DFT results

## pyrochlore Ca₂Nb₂O₇, erbium at the niobium position, 1 in 8
DFT-PBEsol results
cell spin magnetic moment: 5 Bohr magnetons
largest on-site spin moment: 3.098 Bohr magnetons

## 2H delafossite YCuO₂, indium at the copper position, 1 in 8
SG4 results
ΔE_sub: 0.44 eV

## TiO₂-II (Pbcn), copper at the titanium position, 25% Cu
MVS results
cell spin magnetic moment: 3 Bohr magnetons
largest on-site spin moment: 1.011 Bohr magnetons

## Li₃TaO₄ (I4̄3m)
DFT-HSE06 results
calculated largest eigenvalue gap in the neighborhood of the Fermi level: 5.691 eV
calculated energy gap between occupied and unoccupied states: 5.691 eV
experiment: Li3TaO4 (alloy, Fm-3m): band gap 4.65 eV

## La₅Ir₂Sn (Fmmm), neutral tin self-interstitial, 32-atom cell, from the pure elements
r2SCAN+SOC results
remark: doubtful: it includes the strain energy of another functional's geometry
formation energy E_f: -0.10 eV

## TaTi₄C₅ (I4/m), silicon at the carbon position (next to 2 Ta and 4 Ti), 1 in 15
PET-MAD-S 1.6 (machine-learned potential) results
ΔE_sub: 3.18 eV

## NiPt₇Al₄ (Pm)
PET-OMat-S (machine-learned potential) results
GH: 66.36 GPa
E_VRH: 178.8 GPa
max. Γ phonon freq. (computed cell): 333.1 cm⁻¹
energy relative to the composition-weighted average of Pt₂Al and Ni₂Al in their Pnma forms: -9.653 meV per atom
Poisson's ratio (Voigt–Reuss–Hill average): 0.347
polycrystalline longitudinal sound velocity: 4.407 km s⁻¹

## (110) Pd₃AuZn₄ surface (P4/mmm), 6.1 Å film
DFT-HSE06 results
workfunction: 4.47 eV

## ordered Mg₀.₇₅Hg₀.₂₅Te (P4̄3m), indium at the mercury position, 1 in 4
AM05 results
remark: doubtful: it includes the strain energy of another functional's geometry
ΔE_sub: 0.37 eV

## K2NiF6 (Fm-3m), (111) surface, 14.0 Å film
v2-sregTM results
ionization potential: 7.86 eV

## Ba₃Cu₃Si₂ (R3̄m), neutral barium vacancy (14-fold site), 32-atom cell, from the pure elements
DFT-r2SCAN results
formation energy E_f: 0.33 eV

## Au3Cu (Pm-3m), Ga substituting for Cu, 1 in 8
DFT-HSE06 results
ΔE_sub: -0.20 eV

## MgMnBi₂S₄Br₂ (C2/m), neutral bromine vacancy, 30-atom cell
PBEsol+DMFT results
remark: not the ground state
max. long-lived d moment (PM state): 4.814 Bohr magnetons
largest instantaneous d-shell magnetic moment: 4.834 Bohr magnetons

## TiSn₃S₆Se₂ (C2)
DFT-HSE06 results
calculated largest eigenvalue gap in the neighborhood of the Fermi level: 0.967 eV
calculated energy gap between occupied and unoccupied states: 0.967 eV

## (001) RbZnI₃ surface (C2/m), 5.8 Å film
DFT (LDA) results
E_vac − E_CBM: 2.21 eV

## (100) ordered Hg₀.₂Zn₀.₈Te surface (I4̄m2), 6.5 Å film
DFT-r2SCAN results
ionization potential: 5.25 eV

## Sr₆ZrO₈ (Fm3̄m), phosphorus at the oxygen position (6-fold site), 6.25% P
LDA+SOC results
cell spin magnetic moment: 0.998 Bohr magnetons
largest on-site spin moment: 0.300 Bohr magnetons
highest atom-resolved orbital moment mL in absolute value: 0.001 Bohr magnetons

## (110) ordered Ag₂Te₀.₅Se₂.₅ surface (I4/m), 18.5 Å film
rMS-RPBEl results
workfunction: 4.67 eV

## Cr₂NiB₂ (P4/mbm)
BLYP results
N(E) within ~0.4 eV of EF: 0.744 states/eV per atom

## CsRbCd₂P₂ (P3̄m1)
mBEEF results
calculated bandgap energy: 0.79 eV

## Fe3ZnSb8 (P2/m), Si substituting for Sb (site 2 of 4), 1 in 16
DFT-r2SCAN results
remark: doubtful
ΔE_sub: 0.67 eV

## SrZn3Sb3 (R-3), neutral Zn interstitial, 28-atom cell
GAM results
N(E) within ~0.4 eV of EF: 0.248 states/eV per atom

## ZrPt₂S₂Se₄ (Cm), antimony at the sulfur position (next to 1 Pt and 2 Zr), 12.5% Sb
HSE06+D3(BJ) results
remark: doubtful: a hybrid seldom loses a moment, so this one has probably kept a false state from its start
calculated largest eigenvalue gap in the neighborhood of the Fermi level: 0.502 eV

## Ti₃Nb₃Si₄ (Amm2), neutral titanium vacancy (6-fold site), 30-atom cell
HSE12s results
N(E) within ~0.4 eV of EF: 0.384 states/eV per atom